Computed values

Within GGA-PBEsol, CdO3Sr2 (P-3m1) is found to have a V/N of 15.4 Å³ per atom.
Within PET-MAD-S 1.6 (machine-learned potential), BaZnO2 (P3121) (-1% uniaxial strain along [1-100]) is found to have a V/N of 16.7 Å³ per atom. When unstrained BaZnO2 (P3121) is measured, the volume is 17.00 Å³/atom (diffraction).
Within GGA-PBEsol, ordered In0.4Al0.6As0.6P0.4 (R3m) (biaxial ε∥ = +1%, (0001) plane) is found to have a V/N of 24.2 Å³ per atom.
Within MS-PBEl, ordered Rb0.5K0.5Ba0.5Sr0.5Cl3 (R3) is found to have a V/N of 38.3 Å³ per atom.
O2Si (P21/c) (biaxial ε∥ = -1.6%, (001) plane) was studied in GGA-PBEsol, where its V/N equals 14.5 Å³ per atom. In experiments on unstrained O2Si (P3121), the volume is 12.62 Å³/atom (diffraction).
Within HSE06 hybrid DFT, AuC4Cs3N4 (R3c) is found to have a V/N of 26.7 Å³ per atom.
BCl2KO3Zn2 (R32) (biaxial ε∥ = -0.75%, (0001) plane) was studied in SevenNet-l3i5 (machine-learned potential), where its V/N equals 21.6 Å³ per atom.
Within r²SCANh, AgCs2F6Tl (Fm-3m) is found to have a V/N of 19.2 Å³ per atom.
As4HgIn4O (R3m) was studied in GGA-PBEsol, where its V/N equals 26.1 Å³ per atom.
NbRu6Si4W (I4/mmm) was studied in r2SCAN meta-GGA, where its V/N equals 13.3 Å³ per atom.
CaCuPtSi2 (I-4m2) (biaxial ε∥ = +1.2%, (001) plane) was studied in GGA-PBEsol, where its V/N equals 16.7 Å³ per atom.
AsB3P4Sb2 (R3m) was studied in PET-MAD-S 1.6 (machine-learned potential), where its V/N equals 18.3 Å³ per atom.
Within GGA-PBEsol, SrLi2 (P6/mmm) is found to have a V/N of 32.6 Å³ per atom.
MgN2Ti (R-3m) was studied in HSE06 hybrid DFT, where its V/N equals 9.7 Å³ per atom.
CuZnAs (P63mc) was studied in r2SCAN meta-GGA, where its V/N equals 17.7 Å³ per atom.
Within MACE-MPA-0 (machine-learned potential), Hf2OS5Zn2 (P1) is found to have a V/N of 19.7 Å³ per atom.
Within BEEF-vdW, F5MoNa2O (I4mm) is found to have a V/N of 16.3 Å³ per atom.
Within r2SCAN meta-GGA, As2In6P3Sb (Cm) is found to have a V/N of 28.1 Å³ per atom.
Hf3N4 (Fd-3m) was studied in GGA-PBEsol, where its V/N equals 12.9 Å³ per atom. Experiment gives Hf3N4 (I-43d) a volume of 10.75 Å³/atom (diffraction).
Within r2SCAN meta-GGA, CsTlTe (P3m1) is found to have a V/N of 46.2 Å³ per atom.
Within GGA-PBEsol, GaAl3AsBi3 (P3m1) is found to have a V/N of 29.6 Å³ per atom.
Within BLYP, ordered In0.5Ga0.125Al0.375Sb (P-4m2) is found to have a V/N of 35.3 Å³ per atom.
Zr2SnGeO8 (Cmmm) was studied in vdW-DF3-opt2, where its V/N equals 12.0 Å³ per atom.
Within SevenNet-0+D3(BJ) (machine-learned potential), BaMgB2O5 (C2) (+1% biaxial strain in the (100) plane) is found to have a V/N of 13.4 Å³ per atom.